Experiment gives AgCl (Fm-3m) a volume of 21.33 Å³/atom (diffraction).
Task: estimate the LDA result for B2 AgCl.
Answer: V/N 17.6 Å³ per atom

Task: estimate the SCAN result for C1 Ge11 [P3m1, #156] (-0.8% biaxial strain in the (0001) plane).
Answer: DOS near EF (about ±0.4 eV) 0.072 states/eV per atom

Task: estimate the PBE result for Al4 Cu1 Ru1 [P4/nmm, #129] (-2% biaxial strain in the (001) plane).
Answer: DOS near EF (about ±0.4 eV) 0.431 states/eV per atom and average in-plane normal stress (+ tensile, − compressive) -2.392 GPa

When unstrained NbMnP (orthorhombic Pnma) is measured, the ordered moment is 1.2 μB (for Mn, earlier magnetic structure determination).
Q: What does PBE give for NbMnP [Pnma] (-3% uniaxial strain along [010], other dimensions held)?
A: The DOS near EF (about ±0.4 eV) is 0.768 states/eV per atom, the spin polarization near EF is -41.73 %, the maximum site-projected spin moment is 1.157 μB and the uniaxial tensile stress (negative in compression) is -9.438 GPa.

Task: estimate the r2SCAN result for Mg3Zn3Ga4N8 [C2] (on the lattice of Mg3Zn3Al4N8).
Answer: conduction-band effective mass 0.18 m₀

Q: What does PBE give for Mn3Co3Pt2 [P-4m2] (+1% uniaxial strain along [001], other dimensions held)?
A: The calculated VBM–CBM gap is 0.00 eV.

Q: What does r2SCAN+SOC give for Cd1 Hg1 Se3 Sn1 [P3m1, #156]?
A: The formation energy from the elements is -0.37 eV per atom.

Q: What does PBE give for C2 Hf1 W1 [R-3m, #166] (-1.2% biaxial strain in the (11-20) plane)?
A: The DOS near EF (about ±0.2 eV) is 0.280 states/eV per atom, the mean carrier speed at the Fermi energy is 6.132 10⁵ m/s, the strain energy Es is 6.761 meV per atom and the average in-plane normal stress (+ tensile, − compressive) is -8.093 GPa.

Q: What does LDA give for Al3 As1 P2 [Imm2, #44]?
A: The V/N is 20.9 Å³ per atom.

Q: What does PBE give for Cu2 Ge1 Te3 [Imm2, #44] (+2% biaxial strain in the (100) plane, other dimensions held)?
A: The DOS near EF (about ±0.2 eV) is 0.198 states/eV per atom.

Q: What does PBEsol give for Ge1 Mg1 N4 Si2 [I-4, #82]?
A: The lattice parameter a is 4.828 Å, the unit-cell parameter c is 7.810 Å, the density is 3.815 g/cm^3, the mean nearest-neighbour distance is 1.869 Å, the minimum first-shell coordination distance d_min of Mg is 2.177 Å and the longest Mg–X distance (X = first-shell neighbor) is 2.177 Å.

Task: estimate the r2SCAN result for C4 Hf1 Si3 [P3m1, #156] (at 15 GPa).
Answer: V/N 10.9 Å³ per atom

Q: What does r2SCAN give for La1 O1 [Fm-3m, #225] (on the lattice of CeO)?
A: The DOS near EF (about ±0.2 eV) is 0.433 states/eV per atom, the mean carrier speed at the Fermi energy is 7.911 10⁵ m/s, the Voigt–Reuss–Hill shear modulus is 81.54 GPa, the Young's modulus E in the Hill approximation is 216.5 GPa, the elastic stiffness coefficient c11 is 420.6 GPa and the elastic stiffness coefficient c12 is 103.3 GPa.

In experiments on TiO2 (P42/mnm), the volume is 10.41 Å³/atom (diffraction).
Q: What does SevenNet-l3i5 (machine-learned potential) give for TiO2 [Fd-3m]?
A: The V/N is 24.8 Å³ per atom.

Q: What does PBEsol give for Fe1 Mn1 P2 [Cc, #9]?
A: The DOS near EF (about ±0.4 eV) is 0.685 states/eV per atom, the spin polarization near EF is -31.64 %, the maximum site-projected spin moment is 1.129 μB and the energy per atom referenced to the Pmn21 atomic arrangement is 11.53 meV per atom.

Q: What does HSEsol give for ordered Sc0.75In0.25N [Cmmm, #65] (+1% uniaxial strain along [001])?
A: The calculated VBM–CBM gap is 1.78 eV.

Q: What does PET-OMAD-S (machine-learned potential) give for ordered Ba0.5Ca0.5Si2 [P2/m, #10]?
A: The Voigt–Reuss–Hill shear modulus is 34.52 GPa and the Young's modulus E in the Hill approximation is 86.29 GPa.

Task: estimate the PBE+U result for Bi3 Mn2 O7 [Cmc2_1, #36].
Answer: maximum site-projected spin moment 4.340 μB

Q: What does PET-OMAD-S+D3(BJ) (machine-learned potential) give for HfZrSn2S8 [Pm] (-1% biaxial strain in the (001) plane)?
A: The strain energy Es is 1.476 meV per atom and the average in-plane normal stress (+ tensile, − compressive) is -1.158 GPa.

Q: What does LDA give for Mo1 O12 Te3 [Im-3m, #229] (remark: doubtful)?
A: The hole effective mass mh* harmonically averaged over directions is 1.249 m₀.

Task: estimate the SevenNet-l3i5 (machine-learned potential) result for B2 Co3 Zr1 [P6/mmm, #191].
Answer: formation energy from the elements -0.59 eV per atom

Q: What does PBE give for simple cubic Sb (remark: doubtful)?
A: The DOS near EF (about ±0.2 eV) is 0.502 states/eV per atom.

Q: What does PBEsol give for La2 O7 Si2 [Fd-3m, #227]?
A: The conduction-band effective mass is 0.35 m₀.

Q: What does GFN1-xTB (tight binding) give for AlB3N4 [Amm2] (at 1.5 GPa) (remark: doubtful: it relaxed to a cell whose proportions differ from the given one's by over 8%)?
A: The conduction-band effective mass is 1.21 m₀.